Compound  Space group  System  Functional  Remark  Result  measured
wurtz-stannite GaCd₂AgS₄  -  neutral missing cadmium atom (VCd)  r²SCAN  -  change of the net moment by a vacancy 1.45 μB  -
PtSi64  R-3m  (10-11) surface  r²SCAN  -  surface energy 1.45 J/m2  -
ZnZr₃S  Cmcm, No. 63  -  r²SCAN  -  density 6.25 g/cm³; energy above competing phases 7 meV/atom; cohesive energy 5.17 eV/atom; states at Fermi level 0.85 per eV per atom  -
Ti2VTe4  C2/m  -  r²SCAN  -  bulk modulus 53 GPa  -
pyr-FeF₃  -  -  r2SCAN+U  -  largest atomic moment 4.10 μB; magnetisation 0.00 T; lead of parallel spins over the best other order -84 meV per magnetic atom  ordered moment = 3.32 μB (for Fe, by neutron scattering); FeF3 (R-3c): saturation magnetisation = 0.004 T (300 K)
ZnBeSi₂P₄  I-4, No. 82  -  r²SCAN  -  shear modulus 67 GPa; Young's modulus 164 GPa  -
SnCo  P6/mmm, No. 191  elements: metals  GGA-PBEsol  -  energy of the cheapest swap of two unlike atoms 4.19 eV  -
Sc4S3  Cmmm  -  r²SCAN  -  density 3.42 g/cm³; energy above competing phases 10 meV/atom; cohesive energy 5.36 eV/atom; states at Fermi level 0.47 per eV per atom  -
HgZn7Sn8As16  I-4  (105) surface  r²SCAN  -  surface energy 0.72 J/m2  -
Cu8MgMn7O16  P-1  -  r2SCAN+U  -  magnetic moment 0.84 μB/atom  -
SnZnCu₂Se₃S  P1, No. 1  -  the study of doping limits (r2SCAN, against HSE06's band edges)  -  n-type doping limit below the conduction-band bottom 0.24 eV; p-type doping limit above the valence-band top 0.06 eV  -
GeAsSe  Pnna, No. 52  -  HSE  -  calculated band gap 2.30 eV  -
Ti₅MgN₆  C2/m, No. 12  -  r²SCAN  -  calculated band gap 0.00 eV  -
Sn₂Pr₂O₇  Fd-3m, No. 227  -  r2SCAN+rVV10  -  density 6.96 g/cm³; energy above competing phases -127 meV/atom  -
Y4P3S  I4/mmm  (100) surface  r²SCAN  -  surface energy 0.79 J/m2  -
B2 MnV  -  (110)-oriented surface  r²SCAN  -  surface energy 2.24 J/m2  -
Mn₁₂Lu₂P₇  P-6, No. 174  -  r²SCAN  -  calculated band gap 0.00 eV  -
Dy2Fe12Al5  R3m  (10-11) surface  r²SCAN  -  surface energy 1.79 J/m2  -
NiMg₃O₄  Pm-3m, No. 221  -  a search for hops corrected in HSE06 (with a learned potential, which alone relaxed some or all structures)  here with no correction for the supercell's size  migration barrier for O by vacancies in all three directions, by HSE06 2.31 eV  -
V₅Cs₂O₁₃  I4mm, No. 107  -  r2SCAN+U  -  density 3.38 g/cm³; energy above competing phases -2 meV/atom  density = 3.39 g/cm³ (tetragonal)
Sn₅Rh₃Ca₂  Cmc2₁, No. 36  -  r²SCAN  -  volume 21.3 Å³/atom  -
GaLiSe₂  Pna2₁, No. 33  -  r²SCAN  -  volume 23.5 Å³/atom  volume = 22.98 Å³/atom (diffraction)
N₂H₈TiCl₆  Fm-3m, No. 225  -  r2SCAN+rVV10  -  formation energy -1.08 eV/atom  -
Ta4FeCu  P4/mcc  -  r²SCAN  -  density 14.74 g/cm³; energy above competing phases 39 meV/atom; cohesive energy 6.73 eV/atom; states at Fermi level 0.79 per eV per atom  -